First-principles data

Ge3Ru4V (I4/mmm, tetragonal)
functional: PBEsol+DMFT
largest lasting moment of a d shell in the paramagnet: 0.838 μB
largest instantaneous moment of a d shell: 1.895 μB
mass enhancement of the quasiparticles: 1.649

C2CaFe2 (I4/mmm, tetragonal)
functional: MS2
density of states within about 0.2 eV of the Fermi level: 0.509 states/eV per atom

F3GaV (Pm-3m, cubic)
functional: HSE06
volume: 14 Å³ per atom

Ba2PbRuS6 (P4/mmm, tetragonal), at 2 GPa
functional: mBEEF
remark: doubtful
spin polarisation near the Fermi level: -54.80 %

SSe3SnZr, sheet, uniaxially strained in-plane by +2%, normal to a shortest lattice vector
functional: r²SCAN
transverse strain in the plane: -0.404 %

AgCu2AlTe4 (I-42m)
functional: GGA-PBEsol
elastic constant C33: 66.75 GPa
elastic constant C44: 12.98 GPa
Poisson's ratio (Hill average): 0.427

CH7N7O4 (Pc), at 1 GPa
functional: r2SCAN+D3(BJ)
calculated smallest direct gap: 2.479 eV

Al4As3InN2 (R3m, rhombohedral)
functional: r²SCAN
density of states within about 0.2 eV of the Fermi level: 0.067 states/eV per atom

C9H4BrN3S2 (P21/c)
functional: HSE06+D3
volume: 14 Å³ per atom
measured: volume 13.59 Å³/atom (293 K, diffraction)

AsCoLa (I41md, tetragonal), lattice parameters set to LaPtAs values
functional: r²SCAN
net moment: 0.3 μB per atom

IrPdPt2Si4 (Pm, monoclinic)
functional: GGA-PBEsol
density of states within about 0.2 eV of the Fermi level: 0.236 states/eV per atom

RbAgSiBr6 (P312)
functional: SevenNet-0+D3(BJ) (machine-learned potential)
lowest optical phonon at the zone centre (negative if imaginary): -25.11 cm⁻¹

Mg2Y6N (Fm-3m)
functional: r²SCAN
energy of formation: -0.5 eV per atom

Bi3RuSc2O9 (P-3m1), on the lattice of Bi3RuFe2O9
functional: GGA-PBEsol
net moment: 0.1 μB per atom

RhZn7 (Fm-3m, cubic), lattice parameters set to RhPd7 values
functional: GGA-PBEsol
calculated band gap: 0.0 eV

Fe5GaSn2 (P4/mmm, tetragonal)
functional: GGA-PBEsol
density of states within about 0.4 eV of the Fermi level: 1.133 states/eV per atom
spin polarisation near the Fermi level: -41.99 %
largest spin moment on one atom: 2.651 μB

Co3Fe3Pt2 (R-3m, rhombohedral)
functional: LDA
net moment: 1.8 μB per atom

BiCl6InNa2 (R3, rhombohedral)
functional: GGA-PBEsol
hole mass (harmonic mean over directions): 1.177 m_e

CeGa (Cmcm, orthorhombic)
functional: r²SCAN
remark: doubtful: the cell isn't fully relaxed
volume: 26 Å³ per atom

ordered Na0.8K0.2I (R-3m, rhombohedral)
functional: SevenNet-0 (machine-learned potential)
shear modulus (Hill average): 7.23 GPa
Young's modulus (Hill average): 18.60 GPa
elastic constant C11: 23.09 GPa
elastic constant C12: 9.38 GPa
elastic constant C13: 10.65 GPa
elastic constant C33: 23.20 GPa

AgC2Cs (P42/mmc, tetragonal)
functional: PET-OMAD-S (machine-learned potential)
volume: 29 Å³ per atom

CdMg5 (Amm2, orthorhombic)
functional: HSEsol
volume: 22 Å³ per atom

F6GaTl (R-3, rhombohedral), +1.5% biaxial strain parallel to (0001)
functional: HSE06
mean electron mass: 0.53 electron masses

Ca2RhPt3 (R-3m)
functional: HSE06
energy of formation: -0.9 eV per atom